Calculated properties

crystal & space group & system & lab value & method & remark & theoretical smallest direct gap [eV] \\
\hline
KNaZnO2 & C2/c & - & - & DD-r2SCANH & - & 5.049 \\
Mo2 S1 Se7 W2 & #8 & - & - & GFN1-xTB (tight binding) & doubtful: it relaxed to a cell whose proportions differ from the given one's by over 8% & 1.164 \\
Br4 Cs3 Rb1 & #65 & - & - & HSE06 & - & 5.435 \\
Cu2 S3 Si1 & #36 & +2.25% (010) biaxial strain, out-of-plane dimension fixed & unstrained Cu2 S3 Si1 (Cc): band gap 2.56 eV (powder) & r2SCAN & - & 1.611 \\